Calculated properties

Experiment gives NaCrS2 (R-3m) an ordered moment of 3 μB (O3-type layered, rhombohedral, for Cr, quoted experimental value). When O3-type NaCrS2 is calculated with PBEsol, the largest on-site spin moment is 2.889 Bohr magnetons. We ran PBE on Fe incorporated on the vanadium sublattice in Cu3Au-type VPt3 (1/8 substitution) and found that its lattice parameter a is 3.917 Å, its average distance from the impurity site to the 12 nearest atoms is 2.781 Å and its volumetric strain based on volume per atom is -0.142 %.